Simulation summary

Compound; Space group; Case; Method; Result; experiment
SrBe2P2; No. 139; -; HSE03; calculated min. direct gap 1.320 eV; -
HfSiO4; I41/amd; at 15 GPa; PBE0; calculated min. direct gap 8.920 eV; -
CdZn4O5; No. 139; on the lattice of MgZn4O5; r2SCAN+D3(BJ); calculated min. direct gap 2.982 eV; -
Th3P4; No. 166; -; B1WC; calculated min. direct gap 0.370 eV; Th3P4 (I-43d): band gap = 0.44 eV (experimental value quoted from Schoenes et al.)
rock-salt ZnO; No. 225; -; SCAN+rVV10; calculated min. direct gap 2.929 eV; ZnO (wurtzite, P63mc): band gap = 3.2 eV
TlCdFI2; No. 11; -; DFT-LDA; calculated min. direct gap 2.148 eV; -
ferroelectric LiNbO3; R3c; +0.5% biaxial strain in the (0001) plane; hybrid DFT (HSE06); calculated min. direct gap 5.090 eV; unstrained LiNbO3 (R3c): smallest direct gap = 4.0 eV (single crystal, 298 K, direct transition)
BaGaAlSe4; P4/nbm; +1.5% biaxial strain in the (001) plane; r2SCANh; calculated min. direct gap 3.256 eV; -
Na2SnF6; No. 162; -; hybrid DFT (HSE06); calculated min. direct gap 7.785 eV; -
HgZn4Te5; No. 119; at 8 GPa; DFT (r2SCAN); calculated min. direct gap 1.667 eV; -
Pb2Ge2STe3; No. 160; +3.6% biaxial strain in the (0001) plane; RS-DDH; calculated min. direct gap 0.994 eV; -
Hf3SSe5; No. 156; at 2 GPa; DD-RSH-CAM; calculated min. direct gap 2.001 eV; -
Mg3ZnO4; No. 65; +1.2% biaxial strain in the (001) plane; SCAN0; calculated min. direct gap 6.411 eV; -
Sc4Se3SCl4; Fmm2; +1% biaxial strain in the (001) plane; HSE06+D3(BJ); "calculated min. direct gap 2.547 eV; strain-induced change in total energy 2.031 meV per atom; mean biaxial stress (tension positive) 1.373 GPa"; -
SiO2; No. 20; at 2 GPa; DFT-LDA; calculated min. direct gap 5.635 eV; SiO2 (P42/mnm) at ambient pressure: optical gap = 8.75 eV (single crystal, 290 K, optical absorption threshold)
CsKZn2P2; P-3m1; -; HSEsol; calculated min. direct gap 1.394 eV; -
BN; P-6m2; +1.5% uniaxial strain along [0001], other dimensions held; DD-PBE0; calculated min. direct gap 6.728 eV; BN (hexagonal (h-BN), P63/mmc): smallest direct gap = 6.4 eV (film, 300 K, photocurrent spectroscopy)
MgHgZn3Te5; No. 160; -; HSEsol; calculated min. direct gap 1.206 eV; -
Mg3Zn2S3Se2; No. 160; at 3 GPa; DFT (PBEsol); calculated min. direct gap 2.139 eV; -
PdPbF6; No. 148; +2% biaxial strain in the (0001) plane, other dimensions held; GW (G₀W₀@HSE06); calculated min. direct gap 5.622 eV; -
Cs2SnCd2Te4; No. 12; -; hybrid DFT (HSE06); "calculated min. direct gap 1.822 eV; hole effective mass mh* harmonically averaged over directions 0.794 mₑ; VRH shear modulus G 11.28 GPa; aggregate Young's modulus Y (VRH) 28.33 GPa; νH 0.256; polycrystalline longitudinal elastic wave velocity vl 2.547 km/s"; -
Cd2HgZn3Se6; No. 156; -; ωB97X; calculated min. direct gap 5.408 eV; -
In3Ga4P4As3; No. 160; -; hybrid DFT (HSE06); "calculated min. direct gap 0.768 eV; hole effective mass mh* harmonically averaged over directions 0.199 mₑ"; -
Ba5Ta4O15; No. 164; -; DFT (PBEsol); calculated min. direct gap 3.116 eV; -